Task: estimate the PBE result for rhombohedral Ca2Zn5O7 (space group R3m).
Answer: volume 13.9 Å³/atom

Task: estimate the HSEsol result for rhombohedral InAlO3 (space group R3).
Answer: computed smallest direct gap 4.152 eV

Task: estimate the MEAM (force field) result for Mn3FeNi12 (space group P4/mmm) (+1.5% biaxial strain in the (001) plane).
Answer: energy relative to the unstrained cell 3.426 meV/atom and mean in-plane stress, positive in tension 3.171 GPa

Task: estimate the PBE+U result for cubic V2Ir2O7 (space group Fd-3m).
Answer: largest spin moment on one atom 1.960 μB

Task: estimate the r²SCAN result for HfTa2W2C5 (space group Imm2) (+1.2% uniaxial strain along [010]).
Answer: density of states within about 0.2 eV of the Fermi level 0.390 states/eV per atom, energy relative to the unstrained cell 2.737 meV/atom and uniaxial stress, positive in tension 6.692 GPa

Task: estimate the LDA result for rhombohedral InSbSe2Te (space group R3m).
Answer: bulk modulus 42 GPa

Task: estimate the LDA result for TlSe-type In0.5Ga0.5Se.
Answer: energy of formation -0.47 eV/atom

Q: What does revPBE give for InCu3O2 (space group Pmma)?
A: The volume is 16.5 Å³/atom.

When BaZrO3 (Pm-3m) is measured, the volume is 14.73 Å³/atom (diffraction).
Task: estimate the SevenNet-0 (machine-learned potential) result for cubic perovskite BaZrO3.
Answer: volume 15.4 Å³/atom

Q: What does PET-OMat-S+D3(BJ) (machine-learned potential) give for rhombohedral ordered W0.5Mo0.5S2 (space group R3m) (under biaxial strain of +1.5% in the (0001) plane)?
A: The energy relative to the unstrained cell is 6.228 meV/atom and the mean in-plane stress, positive in tension is 3.779 GPa.

Task: estimate the r²SCAN result for trigonal ordered Sc0.5In0.5N (space group P3m1).
Answer: mean electron mass 0.61 m_e

Q: What does LDA give for trigonal BaAg2S2 (space group P-3m1)?
A: The bulk modulus is 76 GPa.

Measurements on LiCrO2 (R-3m) find a volume of 8.76 Å³/atom (diffraction).
Q: What does PBE give for monoclinic LiCrO2 (space group C2/m)?
A: The volume is 8.8 Å³/atom.

Q: What does PBE+U give for trigonal K2Fe4O7 (space group P-31m)?
A: The computed gap between filled and empty bands at the mesh's k-points, which can be wider than the band gap (0 if under 0.1 eV) is 2.55 eV.

Task: estimate the PBE result for monoclinic ordered Si0.5Sn0.5 (space group Cm) (-3% strain applied along the [010] axis).
Answer: density of states within about 0.2 eV of the Fermi level 0.106 states/eV per atom

Q: What does HSE06@PBE give for ZnHgSSe (space group R3m) (-1% uniaxial strain along [11-20])?
A: The computed smallest direct gap is 1.201 eV.